Within PBEsol, PbFCl-type barium hydride chloride is found to have a volume of 22.2 Å³/atom. As measured, it has a volume of 23.32 Å³/atom (diffraction).

VIr3In2 (P4/mmm) was studied in PBEsol (remark: without LO-TO splitting), where its top optical phonon equals 289 cm-1.

The (010) surface of Cd4HgSeTe4 (Imm2) (11.4 Å film) was studied in PBEsol, where its ionization energy equals 5.21 eV.

Within r2SCAN, Bi_Te (next to 1 Cd, 1 Hg and 2 Mg) in Mg2CdHgTe4 (Amm2) (site fraction 1/16) is found to have a substitution energy of 2.32 eV.

Within HSE06, the (001) surface of Mn3Ni2 (P4/mmm) (7.6 Å film) is found to have a work function of 3.77 eV.

Within HSE06, barium disilicide (P6/mmm) is found to have a density of states within about 0.4 eV of the Fermi level of 0.437 states/eV per atom.

The (100) surface of TiCoGeSi (Pmn21) (3.8 Å slab) was studied in WC, where its theoretical band gap equals 0.00 eV.

Within HSE12s, the (010) surface of Cs2PdS2 (Immm) (14.7 Å slab) is found to have an ionization energy of 4.39 eV.

Within GAM, the (010) surface of Pb3S2Se (C2/c) (12.7 Å slab) is found to have an electron affinity of 3.31 eV.

Within r2SCAN+SOC, the (100) surface of monoclinic hafnia (P21/c) (10.0 Å slab) is found to have an electron affinity of 3.32 eV. When HfO2 (phase not stated) is measured, the electron affinity is 2.5 eV.

Ru4Ta3NbC6 (P1) was studied in PBEsol, where its volume equals 11.6 Å³/atom.

TaPtGe (P21/m) was studied in PBEsol, where its elastic Debye temperature equals 297.8 K.